Sc$_{3}$SnO$_{2}$ in P6$_{3}$/mmc, +0.75% shear, axes [0001] and [1$\bar{1}$00] | r²SCAN+SOC | mean density of states in a window of roughly ±0.4 eV centred on E$_{F}$ 0.460 states/eV per atom
double perovskite BaNdMn$_{2}$O$_{6}$ | DFT (PBEsol) | lattice parameter a 3.846 Å | lattice parameter c 7.701 Å | mass per unit volume 7.107 g/cm³ | mean distance to the closest neighbouring atom 2.068 Å
Co$_{2}$B in I4/mcm | DFT (PBEsol) | mean density of states in a window of roughly ±0.2 eV centred on E$_{F}$ 1.064 states/eV per atom | spin polarization near the Fermi level -49.52 % | largest atomic spin magnetic moment 0.902 Bohr magnetons | E$_{MAE}$ (easy axis > 0) 0.001 meV atom⁻¹ | uniaxial magnetocrystalline anisotropy constant K$_{u}$ (positive for easy axis) 0.017 MJ/m³ | local orbital moment on the most magnetic species 0.033 Bohr magnetons [experiment: ordered moment = 0.76 μB (tetragonal I4/mcm, for Co, magnetization)]
RbAlP in C2/m, +1.6% uniaxial strain along [010], other dimensions held | DFT (PBEsol) | hole effective mass (harmonic mean over directions) 0.453 m0 | total energy per atom referenced to zero strain 1.274 meV atom⁻¹ | tension-positive uniaxial stress 1.107 GPa
Zn4SeTe2S in Cm, -0.8% uniaxial strain along [001] | MACE-MPA-0 (machine-learned potential) | V/N 25.7 Å^3/atom
LuBiO$_{4}$ in I4$_{1}$/a | hybrid DFT (HSE06) | lattice parameter a 5.259 Å | lattice parameter c 11.04 Å | mass per unit volume 9.742 g/cm³ | mean distance to the closest neighbouring atom 2.053 Å
MgCd$_{2}$F$_{6}$ in P$\bar{3}$1m | DFT (PBEsol) | mass per unit volume 5.100 g/cm³ | mean distance to the closest neighbouring atom 2.071 Å | lattice parameter a 5.525 Å | lattice parameter c 4.472 Å | average distance from the Cd site to its 6 nearest neighbors 2.231 Å
Ba$_{2}$SrIn$_{3}$Ge$_{3}$H$_{3}$ in R3 | hybrid DFT (HSE06) | heat of formation -0.49 eV per atom